DFT results

Formula; Space group; Case; Theory; Remark; Result; measured
CuYSi; No. 129; -; DFT-HSE06; -; "density of states N(E) averaged over approximately E_F ± 0.2 eV 0.231 states/eV per atom; polycrystalline shear modulus in the Voigt-Reuss-Hill approximation 62.36 GPa; Young's modulus (Voigt–Reuss–Hill average) 153.7 GPa; c11 175.1 GPa; c12 40.78 GPa; c13 68.31 GPa"; -
Cs3Sc2AlSb3H3; R3; -; PET-MAD-S 1.6+D3(BJ) (machine-learned potential); -; formation enthalpy -0.58 eV atom⁻¹; -
NaRb2AsF6; No. 225; -; DFT-r2SCAN; -; volume per atom 16.1 Å^3/atom; -
GaInCa2N2; No. 99; at 6 GPa; DFT-PBEsol; -; volume per atom 15.6 Å^3/atom; -
IrTaSi; No. 216; -; DFT-r2SCAN; -; "lattice parameter along the a axis 5.917 angstrom; theoretical density 12.86 g/cm3; average nearest-neighbor distance 2.562 angstrom"; -
tetragonal perovskite potassium niobate; -; -1.5% uniaxial strain along [001]; DFT-PBEsol; without LO-TO splitting; highest phonon wavenumber at q = 0 (without LO–TO splitting) 563 cm⁻¹; unstrained KNbO3 (orthorhombic perovskite, Amm2): highest zone-centre phonon 601 cm⁻¹ (ceramic, Raman)
In3Al3SbAs5; No. 8; -; DFT-r2SCAN; -; "theoretical density 4.699 g/cm3; average nearest-neighbor distance 2.529 angstrom; lattice parameter along the a axis 7.318 angstrom; length of lattice vector b 12.62 angstrom; lattice parameter c 7.467 angstrom; β (conventional cell) 109.1 °"; -
Ir7Ga; Fm-3m; -; DFT-PBEsol; -; volume per atom 14.0 Å^3/atom; -
SnGeSi; No. 156; -2% biaxial strain in the (0001) plane; GFN1-xTB (tight binding); -; lowest zone-centre optic mode frequency (negative when imaginary) 28.33 cm⁻¹; -
monoclinic barium bismuthate; No. 12; -1% biaxial strain in the (001) plane; DFT-PBEsol; -; lowest zone-centre optic mode frequency (negative when imaginary) 59.17 cm⁻¹; -
PdSiGe; No. 31; -; DFT-HSE06; -; bulk modulus K 130 GPa; -
LuHI; R-3m; -; LDA (VWN); doubtful: the average over energy may be far from the value at the Fermi level itself, and can even change the other way; density of states N(E) averaged over approximately E_F ± 0.2 eV 0.203 states/eV per atom; -
Cs2KCo3Se6; C2/m; +2.4% biaxial strain in the (100) plane, other dimensions held; DFT-PBEsol; -; calculated lowest direct band-gap energy E_dir 0.487 eV; -
CuRh2Hf3; No. 123; -; DFT-r2SCAN; -; "theoretical density 13.07 g/cm3; average nearest-neighbor distance 2.804 angstrom; lattice parameter along the a axis 3.264 angstrom; lattice parameter c 9.597 angstrom; Rh-site bond length averaged over the 8 nearest neighbours 2.811 angstrom"; -
SnPb3Se4; No. 166; -3% biaxial strain in the (0001) plane, other dimensions held; DFT-r2SCAN; -; "average nearest-neighbor distance 2.999 angstrom; shortest Sn nearest-neighbour distance 2.959 angstrom; largest Sn–ligand distance in the first coordination shell 2.959 angstrom"; -
Ga2Hg2Cu2TeS5; No. 1; -; PET-OMAD-S (machine-learned potential); -; lowest zone-centre optic mode frequency (negative when imaginary) 32.85 cm⁻¹; -
Lu2MgC2; No. 164; -; DFT-PBEsol; -; formation enthalpy -0.05 eV atom⁻¹; -
ThNa2As2; No. 164; on the lattice of Na2ThP2; DFT-HSE06; -; calculated E_gap 1.78 eV; -
Sc2HgSe2Te2; No. 5; +3% biaxial strain in the (001) plane; DFT-r2SCAN; without LO-TO splitting; highest phonon wavenumber at q = 0 (without LO–TO splitting) 271 cm⁻¹; -
Zn2KBO3Cl2; No. 155; -; DFT (LDA); -; volume per atom 19.3 Å^3/atom; -
CuAu-I-type NiMn; -; -; DFT-HSE06; doubtful: it relaxed to a cell whose proportions differ from the given one's by over 8%; calculated E_gap 0.00 eV; NiMn (L1_0, P4/mmm): band gap 0 eV (a metal, no gap)
Al6InMgBa2; No. 21; -; DFT-r2SCAN; -; volume per atom 25.0 Å^3/atom; -
Y3Ag2Ga; P4/mmm; -; PET-OMat-S (machine-learned potential); -; "c44 37.69 GPa; Poisson's ratio (Voigt–Reuss–Hill average) 0.303; polycrystalline longitudinal sound velocity 3.996 km/s; polycrystalline transverse sound velocity 2.124 km/s; Debye characteristic temperature from elastic data 245.8 K"; -
fluorite-type platinum dialuminide; -; +3.38% shear strain between [001] and [110]; DFT-r2SCAN; -; "density of states N(E) averaged over approximately E_F ± 0.2 eV 0.378 states/eV per atom; ⟨v_F⟩ 10.26 10⁵ m/s; strain energy per atom 3.035 meV per atom; τ 1.609 GPa"; -